First-principles data

Q: What does r2SCAN+DMFT on the frontier bands at 600 K, paramagnetic give for Ti2O3 (Immm) (bands: r2scan, kelvin: 600)?
A: The Eg (paramagnetic, frontier-band DMFT) is 0.00 eV and the long-lived local moment from DMFT on the frontier bands is 0.30 Bohr magnetons.
When Ti2O3 (corundum, R-3c) is measured, the band gap is 0.1 eV (earlier experiment).